optB88-vdW gives HgGaBr4 (space group P-1) (pressure: 6 GPa) a cell volume per atom of 25.8 A^3/atom.

r²SCAN gives Ge (space group P43212) (+1.5% biaxial strain in the (001) plane) a cell volume per atom of 21.4 A^3/atom. Measurements on unstrained Ge (P43212) find a volume of 20.45 Å³/atom (diffraction).

LDA predicts that Mg3N2 (space group P6_3/mmc) ((0001) in-plane biaxial strain of -2.25%) has a cell volume per atom of 11.8 A^3/atom.

r²SCAN predicts that PtNi5 (space group P-6m2) has a cell volume per atom of 11.7 A^3/atom.

MACE-MPA-0 (machine-learned potential) predicts that CsRbLi2Sn2S4 (space group Cm) has a cell volume per atom of 29.9 A^3/atom.

HISS gives Ag2CdI4 (space group I-42m) a cell volume per atom of 39.3 A^3/atom.

HISS gives ZrPdAg (space group I4mm) a cell volume per atom of 17.9 A^3/atom.

LDA gives Sb2Ga2PAs3 (space group Pmm2) a cell volume per atom of 26.1 A^3/atom.